GAM gives BaO2 (Cmcm) (-3.6% uniaxial strain along [010], other dimensions held) (remark: doubtful: it relaxed to a cell whose proportions differ from the given one's by over 8%) a static ε_r of 8.4. In the lab, unstrained BaO2 (C11, I4/mmm) shows a static permittivity of 10.7 (at 2 MHz).
LDA predicts that In2GaBi3 (I-4m2, no. 119) (remark: without LO-TO splitting) has a highest phonon wavenumber at q = 0 (without LO–TO splitting) of 180 cm-1.
r2SCAN gives rhombohedral bismuth (+3% strain along [1-100], no Poisson relaxation) a nearest-neighbor distance averaged over all atoms of 3.090 Å, a shortest bond length from Bi to its first coordination sphere of 3.090 Å and a first-shell Bi bond distance (max.) of 3.732 Å.
r2SCAN gives sodium alanate (Cmcm, no. 63) a volume per atom of 13.1 Å³/atom. In experiments on NaAlH4 (I41/a), the volume is 11.92 Å³/atom (diffraction).
PBEsol predicts that Al2In2AsBi3 (Pmm2) has a bulk modulus K of 43 GPa.
HSE06 gives YAl3O6 (R3, no. 146) ([0001] axis strained uniaxially by +1.5%) a volume per atom of 9.7 Å³/atom.
r2SCAN+D3(BJ) gives rubidium aluminate (I-42d, no. 122) a hole eff. mass (directional harmonic avg.) of 1.817 m₀.
PBEsol gives VGaF6 (R-3, no. 148) (+1.5% (0001) biaxial strain) a volume per atom of 12.4 Å³/atom.
HISS+SOC predicts that L12 Pt3Sn (Pm-3m) (-0.5% biaxial strain in the (111) plane) has a calculated band-gap energy of 0.00 eV.
r2SCAN predicts that BaCu2S2 (I41/amd) (-3% biaxial strain in the (001) plane, other dimensions held) (remark: without LO-TO splitting) has a highest phonon wavenumber at q = 0 (without LO–TO splitting) of 404 cm-1.
r2SCAN predicts that Rb2PoI6 (I4/m, no. 87) (remark: without LO-TO splitting) has a highest phonon wavenumber at q = 0 (without LO–TO splitting) of 136 cm-1.
HSE06 predicts that Cu2Sb-type manganese aluminum germanide (P4/nmm, no. 129) (remark: doubtful) has a volume per atom of 16.5 Å³/atom. Measurements on it find a volume of 15.15 Å³/atom (diffraction).
BEEF-vdW predicts that Sn2Ge3S2Se3 (R3m, no. 160) ([0001] axis strained uniaxially by -0.75%) has a calculated E_g (direct) of 0.403 eV.
r2SCAN gives Mg6SO3Se2 (P1, no. 1) a first-shell S bond distance (max.) of 2.432 Å.
PBEsol predicts that ordered GaP0.5As0.5 (Pmn21, no. 31) has a formation energy of -0.36 eV per atom.
PBEsol gives CGeSi6 (R3m, no. 160) a calculated band-gap energy of 0.00 eV.